Calculated properties

* Cd3Hg4SSe6 [Cm]: HSE06 calculated smallest valence-to-conduction band gap at the same k-point 0.523 eV
* Ni5AgCu4Sb2 [Cm]: r²SCAN V/N 13.0 Å³ per atom
* Nb2As2P [Cm]: r²SCAN heat of formation -0.62 eV/atom
* NbNi3 [R-3m]: r²SCAN V/N 12.1 Å³ per atom; vs observed: NbNi3 (Pmmn): volume 12.44 Å³/atom (diffraction)